| compound | symmetry | system | theory | remark | cell volume per atom [Å³/atom] | measured |
|---|---|---|---|---|---|---|
| TiVO4 | Pc | +3% biaxial strain in the (010) plane | DFT (PBEsol) | - | 10.3 | - |
| CrB-type ZrNi | - | -0.8% biaxial strain in the (001) plane | PET-OMAD-S (machine-learned potential) | - | 16.0 | unstrained ZrNi (Cmcm): volume 16.65 Å³/atom (diffraction) |
| hexagonal MnIr3 | P6_3/mmc | - | DFT (PBEsol) | not the ground state | 13.4 | - |
| rhombohedral Hf2Zr2C3N | R-3m | +1.6% biaxial strain in the (10-10) plane | PET-OMat-S (machine-learned potential) | - | 12.9 | - |
| rhombohedral HfZrTi2N4 | R3m | +3% biaxial strain in the (0001) plane | DFT (PBE) | - | 11.2 | - |
| monoclinic ordered Ga0.75Al0.25N | Pm | -3% biaxial strain in the (001) plane | PET-OMAD-S (machine-learned potential) | - | 10.7 | - |
| orthorhombic Ba3AlAs3 | Cmce | +1.5% biaxial strain in the (001) plane | DFT (PBEsol) | - | 32.4 | unstrained Ba3AlAs3 (Cmce): volume 32.33 Å³/atom (200 K, diffraction) |
| Sn5CdO6 | Pm | - | r²SCAN+D3(BJ) | - | 17.0 | - |
| K2PtC2 | P-3m1 | +1% biaxial strain in the (0001) plane | DFT (PBE) | - | 24.8 | - |
| CsCl-type RuSi | Pm-3m | - | vdW-DF-C09 | - | 12.5 | - |
| monoclinic SiGeN2O | P2_1 | - | DFT (PBEsol) | - | 13.0 | - |
| Ba2ZrTiSe6 | Pmm2 | - | AM05 | - | 27.0 | - |
| ZrSiGe2 | R3m | - | PET-MAD-S 1.6 (machine-learned potential) | - | 24.7 | - |
| orthorhombic SrHgPI | Pmm2 | - | PW91 | - | 34.5 | - |
| fcc Ir | Fm-3m | - | LAK | - | 14.6 | volume 14.15 Å³/atom (diffraction) |
| tetragonal InSnTe2 | P4/mmm | - | vdW-DF-cx | - | 31.4 | - |
| rhombohedral EuZnS2 | R-3m | - | MACE-MPA-0 (machine-learned potential) | - | 21.0 | - |
| C14 TiMn2 | - | - | r2SCAN meta-GGA | - | 12.3 | volume 13.38 Å³/atom (diffraction) |
| Mg4SeTe3 | P3m1 | -0.5% biaxial strain in the (0001) plane | PET-MAD-S 1.6 (machine-learned potential) | - | 31.6 | - |
| AlGaSbAs | Cm | - | PET-OMat-S (machine-learned potential) | - | 26.9 | - |
| trigonal LaY2LuO6 | P3m1 | +4.5% uniaxial strain along [0001] | SevenNet-0+D3(BJ) (machine-learned potential) | - | 14.2 | - |
| hexagonal B3Bi3N8 | P-6 | - | PET-OMAD-S (machine-learned potential) | - | 11.5 | - |
| orthorhombic CdZnGeO4 | Imma | - | WC | - | 11.8 | - |
| cubic ruthenium metal (Ru) | Fm-3m | - | WC | - | 13.4 | Ru (P63/mmc): volume 13.55 Å³/atom (diffraction) |